Simulation summary

(110) rutile-type SiO2 surface, 15.0 Å thick layer; HSE06@PBE; ionisation energy 9.29 eV; vs experimental value: SiO2 (amorphous): ionisation energy = 9.4 eV
SrCaGe in Pnma, (100) surface, 8.2 Å film; PBE; ionisation energy 2.16 eV
(010) In2AlSb2As surface in Imm2, orthorhombic, 19.9 Å thick layer; r2SCAN; ionisation energy 4.80 eV
Sn3S2Se4 in C2/m, monoclinic, free-standing 2D crystal, 1 ML; r2SCAN; ionisation energy 6.42 eV
Al2PAs in Pmn21, (100) surface, 3.9 Å film; LDA; ionisation energy 6.01 eV
wurtzite ZnO in P63mc, (10-10) surface, 11.4 Å film; optB88-vdW; ionisation energy 5.85 eV; vs experimental value: ionisation energy = 8 eV ((10-10) face)
(11-20) hexagonal ZnS surface, 9.5 Å thick layer; HSE06@PBE; ionisation energy 6.97 eV; vs experimental value: ZnS (phase not stated): ionisation energy = 7.5 eV (photothreshold)
(010) InGaAlN3 surface in Cm, monoclinic, 4.9 Å thick layer; PBEsol; ionisation energy 5.25 eV